First-principles data

At the SevenNet-l3i5 (machine-learned potential) level, SnCoRu2 (space group #131) shows a formation energy per atom of 0.14 eV/atom. At the DFT (PBEsol) level, Nb2TaN3 (space group #155) shows a V/N of 10.6 A^3/atom. At the DFT (PBE) level, Co6TaW (space group #187) shows a formation energy per atom of -0.13 eV/atom. According to SevenNet-l3i5 (machine-learned potential), Zr2CaBaO6 (space group #123) has a bulk modulus B of 152 GPa. At the DFT (PBEsol) level, Zn9Cd (space group #38) shows a V/N of 14.8 A^3/atom. According to DFT (PBE), VTiO3 (space group #161) (-1.6% biaxial strain in the (11-20) plane) has a V/N of 10.2 A^3/atom. According to DFT-LDA, Ni3Co2Fe (space group #10) (+0.5% biaxial strain in the (001) plane) has a unit cell dimension a of 4.273 Å, a unit cell dimension b of 2.421 Å, a lattice parameter c of 5.936 Å, a theoretical density of 9.463 g/cc, an average nearest-neighbor distance of 2.401 Å and a minimum first-shell distance around Co of 2.401 Å. At the WC level, GeSnO4 (space group P63) shows an average electron effective mass of 0.45 m_0. At the DFT (PBE) level, a freestanding sheet of gallium monoselenide (+1.6% biaxial strain in its plane) shows a frequency of the lowest Γ-point optical mode (negative values denote imaginary frequencies) of 91.52 cm-1. According to PBE+D3, Al2PAs (space group #115) has a calculated band gap of 1.23 eV. According to HSE06@PBE, NaCsH2O2 (space group #6) has a calculated band gap of 4.20 eV. According to rev-vdW-DF2, Ti2Zr3N5 (space group #12) (-3% biaxial strain in the (100) plane) has a DOS within ~0.2 eV of E_F of 0.378 states/eV per atom. At the PBE+D3(BJ) level, ReHfS3Se (space group #156) (+1.5% shear strain between [1-100] and [0001]) shows a DOS within ~0.2 eV of E_F of 0.475 states/eV per atom, a total energy per atom referenced to zero strain of 0.146 meV per atom and a shearing stress (τ) of 0.160 GPa. According to DFT (PBEsol), NiRu3 (space group #47) (at 2.5 GPa) has a unit cell dimension a of 2.635 Å, a unit cell dimension b of 3.696 Å, a lattice parameter c of 5.169 Å, a theoretical density of 11.94 g/cc, an average nearest-neighbor distance of 2.545 Å and a minimum first-shell distance around Ru of 2.505 Å. According to DFT (PBEsol), Ti7C3N4 (space group #107) (at 4.5 GPa) has a volume strain ε_V of -1.518 %. According to SevenNet-l3i5 (machine-learned potential), lithium gallium diselenide (space group #46) has a polycrystalline shear modulus in the Voigt-Reuss-Hill approximation of 13.31 GPa, a Hill-averaged Young's modulus of 35.14 GPa, a maximum zone-centre vibrational frequency of the computational cell of 426.4 cm-1, an energy relative to the ordered R3m structure of -39.02 meV per atom, a Poisson's ratio (Hill) of 0.320 and a polycrystalline longitudinal sound velocity of 3.522 km s⁻¹. According to DFT (PBE), diiron trioxide (space group #167) (+2% uniaxial strain along [11-20], other dimensions held) has an average nearest-neighbor distance of 1.907 Å, a minimum first-shell distance around O of 1.903 Å and a d_max from O to its first coordination shell of 1.979 Å. Measurements on CuZn (Pm-3m) find a volume of 12.77 Å³/atom (diffraction). At the MACE-MPA-0 (machine-learned potential) level, beta-brass (CuZn) (space group Pm-3m) shows a V/N of 13.0 A^3/atom. At the HSE06@PBE level, tetragonal strontium zirconium trioxide (space group #140) shows a calculated band gap of 5.62 eV. At the HSE06@PBE level, SrBaF4 (space group P4/mmm) shows a calculated band gap of 8.63 eV. As measured, unstrained SnO2 (cassiterite, P42/mnm) has a static permittivity of 13 (natural mineral grains). According to DFT (PBE), tetragonal rutile tin(IV) oxide (-1% biaxial strain in the (001) plane) (remark: doubtful) has a static dielectric constant ε_0 of 12.7. At the DFT (PBE) level, SnTiPb2O6 (space group #225) (+1% uniaxial strain along [110]) (remark: doubtful) shows a directional harmonic mean hole mass ⟨1/m_h*⟩⁻¹ of 1.809 m_0. At the DFT (PBE) level, AlYN2 (space group #123) shows a bulk modulus B of 174 GPa. According to DFT (PBEsol), GeSiO4 (space group #65) (+1.2% uniaxial strain along [001]) (remark: without LO-TO splitting) has a top zone-centre optical mode of 869 cm-1.